DFT results

| Compound | Symmetry | System | Theory | Result | lab value |
|---|---|---|---|---|---|
| Y2NiAg | Amm2, No. 38 | - | DFT-r2SCAN | mass density 6.396 g/cm^3; ⟨dNN⟩ 2.864 Å; unit-cell edge length a 4.550 Å; lattice constant b 3.756 Å; unit-cell edge length c 10.46 Å; ⟨d⟩ from the Ni site to its 9 NNs 2.945 Å | - |
| C15 TaCr2 | - | +2.25% (111) biaxial strain | GAM | lowest optical-branch frequency at the BZ center (negative for an imaginary mode) 151.5 cm-1 | - |
| CsLiZnS2 | I-4m2, No. 119 | - | PET-OMat-S (machine-learned potential) | ΔHf -1.16 eV per atom | - |
| HfNbGaC | P-3m1, No. 164 | - | DFT-r2SCAN | average DOS within approximately ±0.2 eV of the Fermi level 0.287 states/eV per atom | - |
| TiZr2Pt | Ama2, No. 40 | - | DFT-HSE06 | ΔHf -0.61 eV per atom | - |
| Cu2ZnSnS4 | I-42m | -1.5% uniaxial strain along [100] | DFT-PBEsol | average volume per atom 19.3 Å³ per atom | unstrained Cu2ZnSnS4 (I-4): volume 20.02 Å³/atom (293 K, diffraction) |
| Hf3ZrIn2C2 | P3m1 | - | BLYP | average DOS within approximately ±0.2 eV of the Fermi level 0.281 states/eV per atom | - |
| Pb3Hg2Se3Te2 | Cm | - | DFT-PBEsol | mass density 8.837 g/cm^3; ⟨dNN⟩ 2.894 Å; unit-cell edge length a 30.31 Å; lattice constant b 4.375 Å; unit-cell edge length c 4.337 Å; conventional-cell β 98.14 degrees | - |
| CrB-type NbB | Cmcm | +1.5% biaxial strain in the (010) plane | DFT-HSE06 | average DOS within approximately ±0.2 eV of the Fermi level 0.201 states/eV per atom; Fermi-surface average of vF 6.313 10⁵ m/s; elastic strain energy 10.26 meV atom⁻¹; average in-plane stress (σxx + σyy)/2 (tensile > 0) 9.468 GPa | - |
| InPO4 | I-4, No. 82 | lattice fixed to that of GaPO4 | DFT-HSE06 | calculated band gap 5.37 eV | unstrained InPO4 (orthorhombic, Cmcm): band gap 4.5 eV |
| Hg2GeSiAs4 | I-42m | on the lattice of Cd2GeSiAs4 | DFT-HSE06 | calculated band gap 0.00 eV | - |
| CrHfAs2 | P-3m1, No. 164 | +2% (0001) biaxial strain | DFT-HSE06 | average volume per atom 19.1 Å³ per atom | - |